Calculated properties

According to PBEsol+SOC, tetragonal Bi2PbTe4 in I-4m2 (under 6 GPa pressure) has a cell volume per atom of 31.2 Å3/atom.

According to PBE+D3(BJ), BiSb3SeTe5 in Cm (-1.5% biaxial strain in the (100) plane) has a cell volume per atom of 30.7 Å3/atom.

At the LAK level, MgGeN2 in R3m (-2% biaxial strain in the (0001) plane) shows a cell volume per atom of 11.7 Å3/atom.

According to PBE, orthorhombic GeHf3O8 in Pmmm has a cell volume per atom of 12.1 Å3/atom.

According to AM05, trigonal MoNbN2 in P-3m1 (-2% (0001) biaxial strain) has a cell volume per atom of 9.9 Å3/atom.

According to SevenNet-l3i5 (machine-learned potential), cubic lithium niobate in Pm-3m has a cell volume per atom of 12.7 Å3/atom. When LiNbO3 (R3c) is measured, the volume is 10.55 Å³/atom (diffraction).

At the r²SCAN level, baddeleyite-type titanium dioxide shows a cell volume per atom of 9.7 Å3/atom. In the lab, it shows a volume of 8.68 Å³/atom (diffraction).

According to PBE+D3(BJ), trigonal ZrHf2Se6 in P-3m1 (-2.4% (0001) biaxial strain) has a cell volume per atom of 23.3 Å3/atom.

According to PBE, hexagonal InAu4Ge in P-6m2 has a cell volume per atom of 19.3 Å3/atom.

At the GFN1-xTB (tight binding) level, monoclinic W7Ta in P2/m (-2.25% uniaxial deformation along [001]) shows a cell volume per atom of 16.6 Å3/atom.

According to PET-OMAD-S (machine-learned potential), Ti3Nb2CN4 in R3m (-2% uniaxial strain along [0001]) has a cell volume per atom of 9.8 Å3/atom.

According to rSCAN, rhombohedral ordered Sc0.5Al0.5N in R-3m (+1% uniaxial deformation along [11-20]) has a cell volume per atom of 9.9 Å3/atom.